DFT results

[HSE06] Zn2InGaO5 in P63/mmc: computed least direct gap = 3.07 eV, density = 6.21 g/cm³, energy above competing phases = 13 meV/atom [measured: band gap = 3.23 eV (powder, optical gap)]
[r²SCAN] Heusler Ru2TaGa: net moment = 0.00 μB per atom